DFT results

crystal  space group  case  lab value  theory  net moment [μB per atom]
Ba3NbFe2S9  P-3m1, trigonal  at 2 GPa  -  r2SCAN meta-GGA  0.6
CoNi2Ge  P4/mmm  on the lattice of CoNi2Sn  -  r2SCAN meta-GGA  0.7
FeAg3F7  Cmmm  +3.6% shear strain between [100] and [001]  -  WC  0.4
Mn2AlSi  I4/mmm  spins alternating (001) planes  -  DFT (PBEsol)  0.1
NpN  P63mc  -  NpN (NaCl type, Fm-3m): saturation moment per atom = 0.7 μB  r²SCAN+SOC  1.9
MgMoF6  P6_3/mmc, hexagonal  -  -  DFT (PBEsol)  0.2
Cd2CoC10N4O8H14Cl4  P-1, triclinic  -  -  DSH  0.1
CaMoMnP2  I-4m2, tetragonal  on the lattice of CaCrMnP2  -  DFT (PBEsol)  0.5
Cu2InMnSe4  I-42m  -  -  r2SCAN meta-GGA  0.5
Cs4CrSiBr12  R-3m, rhombohedral  -  -  DFT-LDA  0.1
KUF6  R-3, rhombohedral  -  -  HSE06 hybrid DFT  0.1
IrCo3  Imm2, orthorhombic  +1.6% biaxial strain in the (001) plane, other dimensions held  -  DFT (PBEsol)  1.3
MnB4  Immm  +1% biaxial strain in the (001) plane  -  DFT (PBEsol)  0.1
MnRhP  P-62m, hexagonal  -  saturation moment per atom = 1.067 μB (single crystal, 2 K, SQUID magnetometry)  DFT (PBEsol)  1.0
CoPtAl2  P2_1, monoclinic  -  -  DFT (PBEsol)  0.2
D03 trimanganese silicide  -  -0.5% biaxial strain in the (001) plane  -  DFT-LDA  0.3
Hf4Fe3Rh  Pmmm, orthorhombic  -  -  WC  0.1
C12H11Cl3CoN6  P-1, triclinic  at 0.5 GPa  -  HSE06+D3(BJ)  0.1
Mn5Au  P-62m  -  -  TPSS  3.1
C12H14MnN4O14  P-1, triclinic  at 0.5 GPa  -  LDA+U  0.1
CoPt2Ni8  C2/m, monoclinic  +1% biaxial strain in the (010) plane, other dimensions held  -  HISS  0.9
Gd2CN2O2  P-3m1, trigonal  on the lattice of Ho2CN2O2  -  rVV10+U+SOC  2.0
ZrMnZn3Hg  R3m, rhombohedral  +0.8% uniaxial strain along [0001]  -  AM05  0.2
titanium tritelluride  P4/mmm, tetragonal  -  -  HSE12s  0.4